{"compound": "tetragonal SiS2", "method": "rSCAN", "calculated energy band gap [eV]": 3.49}
{"compound": "Er2Pt2In", "space_group": "P4/mbm", "method": "r2SCAN+SOC", "calculated energy band gap [eV]": 0.00}
{"compound": "WTi3S4Se4", "space_group": "R3m, No. 160", "method": "r²SCAN", "calculated energy band gap [eV]": 0.00}
{"compound": "Rb2SnH5F", "space_group": "I4mm, No. 107", "system": "+1.5% uniaxial strain along [100]", "method": "GGA-PBEsol", "calculated energy band gap [eV]": 1.76}
{"compound": "α-Bi2SeO5", "system": "+5.4% shear strain between [001] and [100]", "method": "MVS", "calculated energy band gap [eV]": 3.59}
{"compound": "Ga2TeS", "space_group": "P-6m2", "system": "P3m1 order with 0% unlike pairs", "method": "LDA", "remark": "doubtful: a label or description may not fit the structure that was computed", "calculated energy band gap [eV]": 0.43}
{"compound": "Zr2CoPdSi2", "space_group": "C2/m, No. 12", "method": "HSE", "calculated energy band gap [eV]": 0.00}
{"compound": "Pb3GeO8", "space_group": "P2, No. 3", "system": "-1.5% biaxial strain in the (001) plane", "method": "HSE", "calculated energy band gap [eV]": 0.63}
{"compound": "cubic ZnO2", "system": "+3% uniaxial strain along [110]", "method": "LDA", "calculated energy band gap [eV]": 2.10, "measured": "ZnO2 (Pa-3): band gap 4.6 eV (nanostructure, optical absorption)"}
{"compound": "Mo3Ag", "space_group": "Pm-3n", "method": "HSE", "calculated energy band gap [eV]": 0.00}
{"compound": "Ti2ZrTaW4Si4", "space_group": "Amm2, No. 38", "method": "PBEsol+DMFT", "calculated energy band gap [eV]": 0.00}
{"compound": "rutile-type SiO2", "method": "PBE0", "calculated energy band gap [eV]": 8.53, "measured": "optical gap 8.75 eV (single crystal, 290 K, optical absorption threshold)"}